Q: What does PBEsol give for chalcopyrite MgSnP<sub>2</sub>?
A: The crystallographic density D<sub>x</sub> is 3.427 g cm⁻³, the mean nearest-neighbour distance is 2.521 angstrom, the a is 5.889 angstrom, the c-axis length is 11.46 angstrom and the avg. NN distance at the Mg site (4 neighbors) is 2.538 angstrom.

Task: estimate the MACE-MPA-0 (machine-learned potential) result for Cd<sub>2</sub>MgPb (P6<sub>3</sub>/mmc, No. 194) (remark: doubtful: it relaxed to a cell whose proportions differ from the given one's by over 8%).
Answer: enthalpy of formation 0.11 eV per atom

Task: estimate the PBE+U result for Na<sub>2</sub>Cr<sub>2</sub>MnO<sub>7</sub> (P-42<sub>1</sub>m, No. 113).
Answer: magnetization M 0.58 μB/atom

Q: What does LDA give for InGa<sub>2</sub>N<sub>3</sub> (I-4m2, No. 119) (+2% strain applied along the [001] axis)?
A: The effective mass of electrons is 0.09 m₀.

Q: What does PET-MAD-S 1.6 (machine-learned potential) give for InBP<sub>2</sub> (R3m, No. 160)?
A: The mean atomic volume is 18.2 Å³/atom.

Q: What does PBEsol give for PdMnSi (P-62m, No. 189)?
A: The magnetization M is 0.86 μB/atom.

Q: What does r2SCAN give for GaAl<sub>4</sub>P<sub>4</sub>As (R3m, No. 160) (pressurized to 4 GPa)?
A: The static dielectric constant is 9.8.

Q: What does MACE-MPA-0 (machine-learned potential) give for Li<sub>2</sub>VNbO<sub>6</sub> (Amm2, No. 38) (remark: without LO-TO splitting)?
A: The maximum zone-center phonon frequency (no LO-TO splitting) is 891 cm^-1.

Q: What does mBJ give for ScZnAlO<sub>4</sub> (R3m, No. 160)?
A: The effective mass of electrons is 0.81 m₀.

Task: estimate the PBEsol result for 4H-silicon (P6<sub>3</sub>/mmc, No. 194).
Answer: calculated E<sub>g</sub>^dir 1.207 eV
When Si (crystalline silicon, Fd-3m) is measured, the smallest direct gap is 3.35 eV (E0' transition).

Task: estimate the PBEsol result for NiZn<sub>4</sub> (Im-3m, No. 229) (remark: doubtful).
Answer: density of states within about 0.2 eV of the Fermi energy 0.265 states/eV per atom

Task: estimate the PBE result for Ba<sub>2</sub>TiSnO<sub>6</sub> (P4/mmm, No. 123) (+2.4% strain applied along the [001] axis).
Answer: mean atomic volume 14.0 Å³/atom

Q: What does HSE06@PBE give for ordered Mg<sub>0.5</sub>Zn<sub>0.5</sub>O (R3m, No. 160) (+1.6% equibiaxial strain in (0001))?
A: The calculated E<sub>g</sub>^dir is 3.279 eV.
As measured, Mg0.5Zn0.5O (alloy, P63mc) has a band gap of 4.5 eV (film).

Task: estimate the PBE result for Ti<sub>2</sub>Nb<sub>5</sub> (C2/m, No. 12) (+2% equibiaxial strain in (001)).
Answer: mean atomic volume 18.2 Å³/atom

Task: estimate the LDA result for Rb2Zn3N2Te (P6/mmm).
Answer: calculated E<sub>g</sub> 0.76 eV

Task: estimate the PBEsol result for LiGaAsCl (I2<sub>1</sub>2<sub>1</sub>2<sub>1</sub>, No. 24) (+1% equibiaxial strain in (010)).
Answer: E<sub>strained</sub> − E<sub>unstrained</sub> 0.529 meV/atom and average of the two in-plane principal stresses (tension taken as positive) 0.424 GPa

Q: What does PBEsol give for CaMn<sub>2</sub>P<sub>2</sub> (P-3m1, No. 164) (constrained to the SrMn<sub>2</sub>P<sub>2</sub> lattice)?
A: The calculated E<sub>g</sub> is 0.00 eV.

Task: estimate the PBEsol result for GaAlBi2 (P3m1) (-1.6% uniaxial strain along [0001]).
Answer: E<sub>strained</sub> − E<sub>unstrained</sub> 2.020 meV/atom and longitudinal stress in uniaxial tension (+) or compression (−) -1.249 GPa

Q: What does LDA give for ordered W<sub>0.25</sub>Mo<sub>0.75</sub>Te<sub>2</sub> (Pm, No. 6) (+2% equibiaxial strain in (001))?
A: The density of states within about 0.4 eV of the Fermi energy is 0.363 states/eV per atom.

Task: estimate the MACE-MPA-0 (machine-learned potential) result for In<sub>3</sub>As<sub>2</sub>Sb (Cm, No. 8) (50% unlike-species pairs, Cm ordering).
Answer: mean atomic volume 31.8 Å³/atom

Task: estimate the PBEsol result for α-quartz germanium oxide (+1.5% strain applied along the [1-100] axis).
Answer: static dielectric constant 6.4
Measurements on unstrained GeO2 (P42/mnm) find a static permittivity of 14.5 (single crystal, in the basal plane, infrared reflectance).

Task: estimate the r2SCAN result for InGa<sub>2</sub>As<sub>3</sub> (P3m1, No. 156) (remark: without LO-TO splitting).
Answer: maximum zone-center phonon frequency (no LO-TO splitting) 264 cm^-1

Task: estimate the LDA result for TiVCo<sub>2</sub>Si<sub>2</sub> (Pmn2<sub>1</sub>, No. 31).
Answer: density of states within about 0.4 eV of the Fermi energy 0.824 states/eV per atom

Task: estimate the PBE result for MgZn7S8 (Pm) (remark: doubtful: it includes the strain energy of another functional's geometry).
Answer: enthalpy of formation -0.89 eV per atom

Task: estimate the PBE result for CuSnZn<sub>2</sub>O<sub>4</sub> (C2/m, No. 12) (-0.75% equibiaxial strain in (001)).
Answer: mean atomic volume 13.2 Å³/atom

Task: estimate the PBE result for ordered InP<sub>0.5</sub>As<sub>0.5</sub> (P-4m2, No. 115) (-1.5% equibiaxial strain in (001)).
Answer: lowest optical phonon frequency at Γ (imaginary shown as negative) 55.64 cm^-1

Task: estimate the r2SCAN result for In<sub>2</sub>GaAlP<sub>4</sub> (Cm, No. 8) (-3% equibiaxial strain in (001)) (remark: without LO-TO splitting).
Answer: maximum zone-center phonon frequency (no LO-TO splitting) 455 cm^-1

Q: What does PET-OMAD-S+D3(BJ) (machine-learned potential) give for Mg<sub>2</sub>AsCl (R3m, No. 160) (+2.25% [0001] uniaxial strain, lateral dimensions fixed) (remark: doubtful: it relaxed to a cell whose proportions differ from the given one's by over 8%)?
A: The E<sub>strained</sub> − E<sub>unstrained</sub> is 1.137 meV/atom and the longitudinal stress in uniaxial tension (+) or compression (−) is 0.645 GPa.

Task: estimate the PBEsol result for KLaSn<sub>2</sub>O<sub>6</sub> (P4/mmm, No. 123) (+2% strain applied along the [001] axis).
Answer: mean lateral strain ε<sub>lat</sub> -0.482 %

Task: estimate the PBE result for TiTaCo<sub>8</sub>Cu<sub>2</sub> (R3m, No. 160) (-2% strain applied along the [0001] axis).
Answer: density of states within about 0.4 eV of the Fermi energy 1.229 states/eV per atom, spin polarization near E<sub>F</sub> -47.26 % and maximum local spin moment 1.026 μB

Task: estimate the PBE result for a sheet of Ga2SeS.
Answer: effective mass of electrons 0.19 m₀

Task: estimate the r2SCAN+D3(BJ) result for NbWMoS<sub>6</sub> (Cm, No. 8) (-3% equibiaxial strain in (010)).
Answer: longest Mo–X distance (X = first-shell neighbor) 2.414 angstrom and strain perpendicular to the (010) plane 1.028 %